Computed values

r²SCAN predicts that Zr4Sn2CN (P-3m1, No. 164) has an interband ε2 (0.5 eV) of 49, an interband ε2 (0.75 eV) of 34, an interband ε2 (1 eV) of 30, an interband ε2 (1.25 eV) of 21, an interband ε2 (1.5 eV) of 16 and an interband ε2 (2 eV) of 15.

r²SCAN predicts that Ti4TaNb2 (P-1, No. 2) has a quadrupole coupling size (Nb) of 30.2 MHz and a highest NQR line (Nb) of 4.92 MHz.

r²SCAN predicts that Mg8AgAu2 (C2/m) has a mean Bader basin volume (Mg) of 9.4 Å³, a mean Bader basin volume (Ag) of 51.1 Å³ and a mean Bader basin volume (Au) of 51.7 Å³.

r²SCAN predicts that SmCoGe2 (Cmcm, No. 63) has an interband ε2 (0.5 eV) of 40, an interband ε2 (0.75 eV) of 28, an interband ε2 (1 eV) of 21, an interband ε2 (1.25 eV) of 17, an interband ε2 (1.5 eV) of 15 and an interband ε2 (2 eV) of 11.

r²SCAN gives MgRuIrO6 (P-31c, No. 163) (remark: metallic, and in good metals electrons carry most of the heat) a bulk over shear modulus of 1.84, a longitudinal sound speed of 7.12 km/s, a transverse sound speed of 4.00 km/s, a mean sound speed of 4.45 km/s, a Debye temperature of 612 K and a minimum lattice thermal conductivity of 1.8 W/(m K).

r²SCAN gives Sc3Mg12Ag (P4/mmm, No. 123) an electrons per atom (filled shells, Sc 3d) of 2.3, a band centre from the Fermi level (filled shells, Sc 3d) of -0.87 eV, an electrons per atom (filled shells, Ag 4d) of 9.9 and a band centre from the Fermi level (filled shells, Ag 4d) of -5.27 eV.

r²SCAN predicts that CePt2GaSi (P4/nmm, No. 129) has a states at the Fermi level per eV per atom of its element (Ce 5d) of 0.60, a states at the Fermi level per eV per atom of its element (Ce 4f) of 0.87, a states at the Fermi level per eV per atom of its element (Pt 5d) of 0.30, a states at the Fermi level per eV per atom of its element (Ga 4s) of 0.023, a states at the Fermi level per eV per atom of its element (Ga 4p) of 0.36 and a states at the Fermi level per eV per atom of its element (Si 3p) of 0.39.

r2SCAN+rVV10 gives KHg(CN)2I (Cmcm, No. 63) a bulk modulus of 19 GPa.

r²SCAN gives Pd2CuAs (Fm-3m) a unscreened plasma energy of free electrons of 6.00 eV, a lowest plasmon of 12.30 eV, a sunlight absorbed by an opaque piece of 39 %, a daylight through a 10 nm film of 21 % and a mean interband ε2 from 800 to 2500 nm of 26.

r²SCAN predicts that Y4N3F (Cmmm, No. 65) has a colour CIELAB (L*) of 66, a colour CIELAB (a*) of 17, a colour CIELAB (b*) of 44 and a colour CIELAB (C*) of 47.

HSE06 gives SrCoTeO5 (C2/c, No. 15) a sizes of the largest moments within atomic spheres (Co) of 2.50 μB.

r²SCAN gives Nb3Mn (Cmcm) (remark: metallic, and in good metals electrons carry most of the heat) a bulk over shear modulus of 2.60, a longitudinal sound speed of 4.99 km/s, a transverse sound speed of 2.52 km/s, a mean sound speed of 2.82 km/s, a Debye temperature of 328 K and a minimum lattice thermal conductivity of 0.85 W/(m K).

r²SCAN gives LaTa2Al4 (I4/mmm, No. 139) a bulk modulus of 117 GPa.

r2SCAN+rVV10 gives C16H20O (P21, No. 4) a calculated band gap of 4.1 eV.

r²SCAN predicts that Mg5Ga (P-6m2, No. 187) has a unscreened plasma energy of free electrons of 6.81 eV, a least unscreened plasma energy over polarisations of 6.74 eV, a lowest plasmon of 11.59 eV, a plasmonic quality −ε1/ε2 at 633 nm of 2.5, a sunlight absorbed by an opaque piece of 12 % and a daylight through a 10 nm film of 20 %.

r²SCAN predicts that La2FePt3As4 (P-4m2) has a mean Bader basin volume (La) of 21.3 Å³, a mean Bader basin volume (Fe) of 14.0 Å³, a mean Bader basin volume (Pt) of 21.7 Å³ and a mean Bader basin volume (As) of 18.4 Å³.

r²SCAN predicts that LaCeH4 (P4/mmm, No. 123) has a nearest neighbours (Ce–H) of 2.41 Å and a nearest neighbours (La–H) of 2.45 Å.

r²SCAN predicts that EuYIn2 (P4/mmm, No. 123) has a field gradient Vzz (Eu) of -3.88 ×10²¹ V/m², a field gradient's asymmetry (Eu) of 0.21, a quadrupole coupling size (Eu) of 84.7 MHz, a highest NQR line (Eu) of 25.2 MHz, a field gradient Vzz (Y) of 2.73 ×10²¹ V/m² and a field gradient's asymmetry (Y) of 0.23.

r²SCAN gives Ba2PtAg3In4 (P-4m2) a density of 7.86 g/cm³.

r²SCAN gives CaSnF4 (P4/mmm, No. 123) a mean Bader basin volume (Ca) of 11.7 Å³, a mean Bader basin volume (Sn) of 18.6 Å³ and a mean Bader basin volume (F) of 14.7 Å³.

HSE06 gives CuGeO3 (Pbam, No. 55) a calculated band gap of 4.0 eV. Experiment gives CuGeO3 (Pmma) an optical gap of 3.5 eV (roughly, at an unstated temperature, from the absorption edge).

r²SCAN gives Mg2Ni2In (Immm) a mean Bader basin volume (Mg) of 6.3 Å³, a mean Bader basin volume (Ni) of 22.4 Å³ and a mean Bader basin volume (In) of 24.7 Å³.

r2SCAN+rVV10 predicts that Pt5RhSe12 (C2/m, No. 12) has a states at the Fermi level of 0.20 per eV per atom.

HSE06 predicts that Sr5Ca3CoFe7O24 (Cm, No. 8) has a sizes of the largest moments within atomic spheres (Fe) of 3.54 μB, a sizes of the largest moments within atomic spheres (Co) of 2.91 μB and a sizes of the largest moments within atomic spheres (O) of 0.11 μB.